Task: estimate the MACE-MPA-0 (machine-learned potential) result for rock-salt InAs.
Answer: shear modulus (Hill average) 26.87 GPa, Young's modulus (Hill average) 70.61 GPa, elastic constant C11 123.1 GPa, elastic constant C12 33.33 GPa, elastic constant C44 18.81 GPa and Poisson's ratio (Hill average) 0.314
In the lab, InAs (F-43m) shows a shear modulus of 28 GPa, a Young's modulus of 74 GPa and a Poisson's ratio of 0.282 (isotropic average of measured elastic constants).

Q: What does PET-OMat-S+D3(BJ) (machine-learned potential) give for ZrHfO<sub>4</sub> (P-4m2) (uniaxial strain ∥ [110]: +0.8%)?
A: The energy relative to the unstrained cell is 0.930 meV/atom and the uniaxial stress, positive in tension is 3.366 GPa.

Q: What does PBE give for Ruddlesden-Popper HfSr<sub>2</sub>O<sub>4</sub> (I4/mmm) (+2% [100] uniaxial strain, lateral dimensions fixed)?
A: The energy relative to the unstrained cell is 4.363 meV/atom and the uniaxial stress, positive in tension is 4.620 GPa.

Task: estimate the r2SCAN result for AgLiF<sub>4</sub> (P2<sub>1</sub>/c) (uniaxial strain ∥ [100]: +4.5%).
Answer: volume 13.0 Å³/atom